Al3BN4 (Imm2) by HSE06 => theoretical VBM–CBM gap 4.3 eV
Nb6AlGaC2 (Amm2), +3% biaxial strain in the (010) plane by r2SCAN => strain energy 21.30 meV/atom, avg. in-plane stress (+ = tension) 7.241 GPa
Mo3S5Se (R3) by rMS-RPBEl => average electron effective mass 0.68 m_e
ScAuSn (P-62m) by r2SCAN => average volume per atom 21 Å³/atom [experiment: ScAuSn (F-43m): volume 22.04 Å³/atom (diffraction)]
dolomite CaMgC2O6 by PBEsol (remark: doubtful: two programs disagree under PBEsol) => average electron effective mass 1.85 m_e
ordered K0.25Na0.75I (Cmmm) by PBEsol => theoretical VBM–CBM gap 3.5 eV
NbPdSi (Pnma), +2% biaxial strain in the (001) plane by r2SCAN => average volume per atom 15 Å³/atom
CdCoAl4O8 (F-43m), keeping the CoCuAl4O8 lattice by LDA => largest single-site spin moment (m_max) 2.318 μB
CaLaSe2 (P4/mmm) by PET-MAD-S 1.6 (machine-learned potential) => average volume per atom 27 Å³/atom
BaCa5O6 (C2/m) by HSE06 => theoretical direct band gap 4.855 eV
Mg2CdZnTe4 (I-42m), +1% biaxial strain in the (001) plane by HSE06 => perpendicular strain ε⊥ along the (001) normal -1.295 %
V3NbAl2N2 (P3m1), +1.5% biaxial strain in the (11-20) plane by r2SCAN => a-axis length 2.910 angstrom, unit cell dimension c 13.68 angstrom, ρ_calc 5.489 g/cm^3, ⟨dNN⟩ 2.217 angstrom, minimum distance from V to its nearest neighbors 2.002 angstrom, longest V–neighbour distance in the first coordination sphere 2.033 angstrom
RbGeCl3 (R-3) by r2SCAN => enthalpy of formation -1.4 eV atom⁻¹
Sr4Zr3O10 (I4/mmm), [100] axis strained uniaxially by +3% by PBEsol => average electron effective mass 0.52 m_e
AgCuFe2O4 (P-6m2) by LDA+U => largest single-site spin moment (m_max) 4.118 μB
ordered K2Na0.5Li0.5BP2 (Cm), at 3 GPa by r2SCAN => longest B–neighbour distance in the first coordination sphere 1.757 angstrom, dilatation ΔV/V -9.840 %